First-principles data

Zr4TaN4 (I4/m); DFT (LDA); DOS within ~0.4 eV of EF 0.337 states/eV per atom
Hf2FeIn (P4/mmm); DFT-PBEsol; DOS within ~0.2 eV of EF 0.971 states/eV per atom
Pd6Ga6Al2Cd (R-3); DFT-r2SCAN (remark: doubtful); DOS within ~0.4 eV of EF 0.255 states/eV per atom
Zn6SeTe5 (Cm), Hg-for-Zn substitution (site 3 of 6), 1/18 substitution; DFT-HSE06; computed widest band gap in the vicinity of the Fermi level 1.776 eV; computed HOMO-LUMO energy gap ΔEHL 1.776 eV
Ga4Al2PSb5 (R3); DFT-PBEsol; heat of formation -0.12 eV/atom
Cs4Re6Se13 (C2/c); AM05; computed widest band gap in the vicinity of the Fermi level 1.052 eV; computed HOMO-LUMO energy gap ΔEHL 1.052 eV
Y5SiSe5 (C2/m), (010) surface, 8.5 Å slab; DFT-PBEsol; surface energy γ 0.62 J m⁻²
HfZr3Co4Zn4 (Cm); DFT-r2SCAN; heat of formation -0.32 eV/atom
Pd4Ag3 (Immm); DFT-r2SCAN; lattice parameter a 2.796 Å; b-axis length 4.024 Å; c-axis lattice parameter 19.71 Å; crystallographic density Dx 11.22 g/cm^3; average nearest-neighbor distance 2.790 Å; mean nearest-neighbour (NN) distance of silver for a coordination number of 12 2.821 Å
Lu3TeSe2H3 (R32); DFT-r2SCAN; aggregate shear-wave velocity VS 2.658 km s⁻¹; θD^el 342.4 K
NaBa2Ni3O6 (Fmmm), neutral Ba vacancy (8-fold site), 24-atom cell, from the pure elements; DFT-PBEsol; defect formation energy 6.58 eV
titanium disulphide (C2/m), 2D sheet, 1-layer-thick film; r2SCAN-L; electron affinity χ 5.68 eV
KCd2F5 (Immm), Br-for-F substitution (3-fold site), 1/20 substitution; DFT-r2SCAN; computed widest band gap in the vicinity of the Fermi level 3.441 eV; computed HOMO-LUMO energy gap ΔEHL 3.441 eV
Mn3FeNi12 (Cmmm), neutral antisite Fe on the Mn sublattice (site 2 of 2), 32 atoms/cell; DFT-r2SCAN; DOS within ~0.4 eV of EF 0.510 states/eV per atom; spin polarization near the Fermi level -37.62 %; cell spin magnetic moment 44.08 Bohr magnetons; maximum site-projected spin moment 3.660 Bohr magnetons
Ga5N4P (R3m), neutral interstitial Ga, 30 atoms/cell; mTASK; DOS within ~0.4 eV of EF 0.093 states/eV per atom
Ta3Mo5 (P4/mmm), neutral vacant Ta site (site 2 of 2), 32 atoms/cell; DFT-PBEsol; DOS within ~0.4 eV of EF 0.713 states/eV per atom
Pd2Au (C2/c), (001) surface, 6.9 Å slab; PET-MAD-S 1.6 (machine-learned potential); surface energy γ 1.23 J m⁻²
TiNb5Ta2C6 (Amm2); PET-OMAD-S (machine-learned potential); G_VRH 124.7 GPa; VRH Young's modulus 320.3 GPa; highest zone-center phonon frequency of the computed cell 710.3 1/cm; E_mix (ref. Ti3TaC3 and Nb3TaC3, both Cmcm) -10.36 meV per atom; Poisson's ratio νH in the Hill approximation 0.284; polycrystalline longitudinal sound velocity 6.694 km s⁻¹
A15 Nb3Si (Pm-3n); DFT (LDA); DOS within ~0.4 eV of EF 1.103 states/eV per atom
Mg3Pd3Ga2 (Cmcm); DFT-PBEsol; heat of formation -0.57 eV/atom
Ba3In2O6 (I4/mmm); HSE12s; computed widest band gap in the vicinity of the Fermi level 2.321 eV; computed HOMO-LUMO energy gap ΔEHL 2.321 eV [experiment: band gap = 2.8 eV (tetragonal, powder)]
LaScPt2Zn (I-4m2), (100) surface, 6.1 Å film; DFT-r2SCAN; work function Φ 3.52 eV
HfRu2Ge (Fm-3m), Sb substituting for Ge, 1 in 8; DFT-r2SCAN; DOS within ~0.4 eV of EF 0.455 states/eV per atom
MgNbRuAl (F-43m), (110) surface, 17.7 Å slab; TASK; work function Φ 3.88 eV
ScCu2InO4 (C2/m), Cd substituting for Sc, 1 in 4; HISS; computed widest band gap in the vicinity of the Fermi level 1.748 eV; computed HOMO-LUMO energy gap ΔEHL 0.872 eV; cell spin magnetic moment 1 Bohr magnetons; maximum site-projected spin moment 0.475 Bohr magnetons
FeCo4Ni8 (C2/m), (100) surface, 11.6 Å slab; DFT-PBEsol; net magnetic moment μ 1.14 Bohr magnetons per atom
La2Zn2In (P4/mbm), (100) surface, 10.8 Å slab; DFT-PBEsol; work function Φ 2.94 eV
NiBi2O6 (P42/mnm); PBEsol+SOC (remark: doubtful); maximum site-projected spin moment 0.802 Bohr magnetons
Mg2BiO4 (I41/amd); DFT-HSE06; DOS within ~0.4 eV of EF 0.256 states/eV per atom
InGa2BP4 (Pm); PET-OMAD-S (machine-learned potential); heat of formation -0.20 eV/atom
ZrNi2In5 (I4/mmm), (100) surface, 6.5 Å slab; DFT-PBEsol; work function Φ 4.30 eV
Ba2Zn2GeSi (P-6m2); DFT-r2SCAN; lattice parameter a 4.390 Å; c-axis lattice parameter 9.794 Å; crystallographic density Dx 5.141 g/cm^3; average nearest-neighbor distance 2.861 Å; mean nearest-neighbour (NN) distance of silicon for a coordination number of 3 2.535 Å